DFT results

Mn3Pt [P-4m2], (100) in-plane biaxial strain of +4.5%, no out-of-plane cell relaxation; DFT-PBEsol; N(E) within ~0.4 eV of E_F 0.955 states/eV per atom; largest atomic spin magnetic moment 3.143 μB; ΔE vs. the undeformed cell 31.13 meV per atom; mean biaxial stress (tension positive) 8.906 GPa; vs observed: unstrained Mn3Pt (phase not stated): ordered moment = 3 μB (for Mn, triangular structure, neutron diffraction)
Zr3Ge4 [Cmcm], under biaxial strain of +2% in the (100) plane; AM05; N(E) within ~0.4 eV of E_F 0.431 states/eV per atom
CsVAs2Se7 [C2], at the lattice parameters of CsVAs2S7; DFT-PBEsol; N(E) within ~0.4 eV of E_F 0.317 states/eV per atom
Nb7Ni [R-3m]; DFT-PBEsol; N(E) within ~0.4 eV of E_F 0.972 states/eV per atom; Voigt–Reuss–Hill shear modulus 53.36 GPa; aggregate Young's modulus Y (VRH) 146.1 GPa; elastic constant C11 251.1 GPa; elastic constant C12 141.6 GPa; elastic constant C13 156.5 GPa
LiNbIrAl [P4/nmm]; DFT-PBEsol; N(E) within ~0.4 eV of E_F 0.433 states/eV per atom; total energy with respect to the F-43m-ordered phase 213.5 meV per atom
Fe2Pd3 [Cmcm], collinear uudd ordering; DFT (LDA); N(E) within ~0.4 eV of E_F 1.141 states/eV per atom; largest atomic spin magnetic moment 2.771 μB; ΔE vs. the FM-start solution 97.72 meV per Fe atom
In5AsAlP7 [R3m], under biaxial strain of -2% in the (0001) plane; OFR2; N(E) within ~0.4 eV of E_F 0.174 states/eV per atom
Ba3Tl2O6 [I4/mmm], at the lattice parameters of Ba3In2O6; DFT-PBEsol; N(E) within ~0.4 eV of E_F 0.070 states/eV per atom
Mo2V2STe7 [P3m1], uniaxially strained by -0.5% along [0001]; r2SCAN+D3(BJ); N(E) within ~0.4 eV of E_F 0.308 states/eV per atom; spin polarisation in the vicinity of the Fermi level 20.52 %; largest atomic spin magnetic moment 1.205 μB
PdNi4Cu4In3 [P3m1], 9 GPa; DFT-PBEsol; N(E) within ~0.4 eV of E_F 0.501 states/eV per atom
VWO5 [C2/c]; vdW-DF-cx; N(E) within ~0.4 eV of E_F 0.383 states/eV per atom
Ni12AlSb3 [P4/mmm]; MS-PBEl; N(E) within ~0.4 eV of E_F 0.706 states/eV per atom
InAs4Al2N7 [R3m]; MS1; N(E) within ~0.4 eV of E_F 0.194 states/eV per atom
C4N5Se3 [P-1], at the lattice parameters of C4N5S3; optPBE-vdW; N(E) within ~0.4 eV of E_F 0.186 states/eV per atom
FePt [Pmma]; DFT (LDA); N(E) within ~0.4 eV of E_F 0.924 states/eV per atom; largest atomic spin magnetic moment 2.582 μB; vs observed: FePt (P4/mmm): ordered moment = 2.8 μB (for Fe)
Ag2Cu7Sn3 [P3m1]; TM; N(E) within ~0.4 eV of E_F 0.227 states/eV per atom
HfZrV2Se8 [P2/m], 4 GPa; v2-sregTM; N(E) within ~0.4 eV of E_F 0.445 states/eV per atom; spin polarisation in the vicinity of the Fermi level 62.20 %; largest atomic spin magnetic moment 1.252 μB
MoAu5 [P2/m], under biaxial strain of +1.6% in the (001) plane; DFT (r2SCAN); N(E) within ~0.4 eV of E_F 0.483 states/eV per atom; largest atomic spin magnetic moment 2.240 μB
V2Sn3S3Se7 [P3m1]; r2SCAN+D3(BJ); N(E) within ~0.4 eV of E_F 0.423 states/eV per atom; spin polarisation in the vicinity of the Fermi level 69.00 %; largest atomic spin magnetic moment 1.554 μB
Ag3CuBr8 [R-3m]; OFR2; N(E) within ~0.4 eV of E_F 0.865 states/eV per atom
Cr5NiTe8 [P2/m]; MS-PBEl; N(E) within ~0.4 eV of E_F 0.408 states/eV per atom; spin polarisation in the vicinity of the Fermi level 13.70 %; largest atomic spin magnetic moment 3.294 μB
Sc6Ru4CuAu [I4/mmm]; DFT (LDA); N(E) within ~0.4 eV of E_F 0.512 states/eV per atom
Ru2VO6 [Cmmm]; hybrid DFT (HSE06); N(E) within ~0.4 eV of E_F 0.229 states/eV per atom
Sn2MnTe4 [C2/m], up-up-down magnetic order; optB86b-vdW; N(E) within ~0.4 eV of E_F 0.456 states/eV per atom; spin polarisation in the vicinity of the Fermi level 4.99 %; largest atomic spin magnetic moment 3.570 μB; energy difference ΔE with respect to the FM-initialised solution -8.689 meV per Mn atom
HfZrGa2 [I-4m2]; DFT-PBEsol; N(E) within ~0.4 eV of E_F 0.600 states/eV per atom
Ti4Ru2Fe4Ir2Zn3Ga [Fmm2]; GAM (remark: doubtful); N(E) within ~0.4 eV of E_F 0.967 states/eV per atom; spin polarisation in the vicinity of the Fermi level -54.87 %; largest atomic spin magnetic moment 2.446 μB
Re2Co3Zn [P-3m1]; BLYP; N(E) within ~0.4 eV of E_F 1.217 states/eV per atom; spin polarisation in the vicinity of the Fermi level -23.25 %; largest atomic spin magnetic moment 1.286 μB
Pt3TaTeSe7 [Pm]; TASK; N(E) within ~0.4 eV of E_F 0.367 states/eV per atom
Ru6In5Sn [Cmmm], under biaxial strain of +1% in the (001) plane; DFT (r2SCAN); N(E) within ~0.4 eV of E_F 0.935 states/eV per atom; ΔE vs. the undeformed cell 2.626 meV per atom; mean biaxial stress (tension positive) 2.645 GPa
V3MoGe8 [Immm]; DFT (r2SCAN); N(E) within ~0.4 eV of E_F 0.406 states/eV per atom
Fe10Ga5Sn [Immm]; mBEEF; N(E) within ~0.4 eV of E_F 0.567 states/eV per atom; spin polarisation in the vicinity of the Fermi level -37.82 %; largest atomic spin magnetic moment 2.643 μB
WRe3P6Sb2 [Cm]; OFR2; N(E) within ~0.4 eV of E_F 0.326 states/eV per atom